Computed values

TaV (Cmmm) by r²SCAN => bulk elastic modulus 169 GPa
Pd12Cu6Sn (R-3, #148) by r²SCAN => ρ_calc 10.95 g/cm³, E_compound − E_competing phases 31 meV atom⁻¹, cohesive energy 4.15 eV/atom, DOS at E_F 0.54 per eV per atom
Na3Mg2SbS6 (C2/m, #12) by DD-RSH-CAM => calculated fundamental gap at the DD-RSH-CAM level 2.68 eV
Ca3Al2P4 (1 0 -1) surface (C2/c, #15), atoms: as cut by HSE06, as a correction to r²SCAN+rVV10 => IP (HSE06) 3.87 eV, electron affinity χ calculated with HSE06 1.98 eV
Zr5Si4 (Pnma, #62) by r²SCAN => formation energy per atom -0.94 eV/atom [experiment: Zr5Si4 (P41212): formation enthalpy = -195.3 kcal/mol (298 K)]
defect chalcopyrite mercury thiogallate by DD-RSH-CAM with spin-orbit coupling => calculated minimum direct energy gap less the fundamental gap with the dielectric-dependent range-separated hybrid DD-RSH-CAM 0.00 eV
Sc6AsSe5 (C2/m, #12) by GGA-PBEsol => atomic volume 19.7 Å3/atom
MnRu6Al5 (0 1 0) surface (Cmmm, #65) by r²SCAN (remark: on (010), O next to Al and Ru, H to Ru) => adsorption energy ΔE_ads of H2O dissociated into neighboring fragments, calculated with r2SCAN -1.50 eV
Pd14AgSb (I4/mmm, #139) by r²SCAN => magnetic moment per atom 0.00 μ_B/atom
Cd3Bi4As2 (P-1) by r²SCAN+rVV10 => shear modulus μ 11 GPa, E-modulus 30 GPa
NdIO5 (C2/c) by HSE (remark: 4f levels left out) => calculated minimum direct band gap 3.37 eV, calculated band gap in the presence of spin-orbit coupling 3.15 eV
yttrium(III) sulfide (R-3m, #166) by r²SCAN+rVV10 => atomic volume 25.3 Å3/atom [experiment: Y2S3 (P21/m): volume = 23.57 Å³/atom (293 K, diffraction)]
CdZn2 (Fm-3m) by r²SCAN => ρ_calc 6.78 g/cm³, cohesive energy 1.11 eV/atom, DOS at E_F 0.334 per eV per atom
Zr2Ni3Si (10-10) surface (P63/mmc, #194), without spin polarization by r²SCAN => surface energy 2.14 J m-2
MgPtZn (Cmcm, #63) by r²SCAN => magnetic moment per atom 0.00 μ_B/atom
Fe7Co2 (11-20) surface (P-3m1, #164) by r²SCAN => surface energy 2.60 J m-2
Ti8CN2 (C2/m, #12), isolated Se solute atom by r²SCAN => Se solution enthalpy -0.98 eV, enthalpy of solution of Se at saturation 1.85 eV, relaxation volume of the Se solute 17.6 Å^3
HfCo2Al5 (I4/mmm, #139) by r²SCAN => shear modulus μ 101 GPa, E-modulus 242 GPa
CuMg2InSe4 (I-42m, #121) by DD-r²SCANH with spin-orbit coupling => DD-r²SCANH direct–fundamental gap difference E_g,dir − E_g 0.00 eV
Y3Ni6Si5 (Immm, #71), Vac_Ni⁰, Ni-rich limit by r²SCAN => defect formation energy 1.13 eV
MgHgZn2S4 (I-42m) by r²SCAN => ρ_calc 4.61 g/cm³, E_compound − E_competing phases 31 meV atom⁻¹, cohesive energy 3.06 eV/atom
ordered ZnSnSb1.5P0.5 (C2, #5) by r²SCAN with spin-orbit coupling => r2SCAN spin splitting at the valence band maximum 59 meV, coefficient of the k-linear term in the valence-band-edge spin splitting calculated with r2SCAN 4.12 eV Å, Rashba contribution to the spin texture at the valence band edge (r2SCAN) 55 %, fraction of the valence-band-edge spin texture along a single axis (r2SCAN) 99 %, overall uniaxial spin fraction at the valence band maximum in r²SCAN 92 %
Y3AsTe2 (I4/mmm) by r²SCAN => shear modulus μ 38 GPa, E-modulus 96 GPa
CuGeAsTe (R3m, #160) by r²SCAN => magnetic moment per atom 0.00 μ_B/atom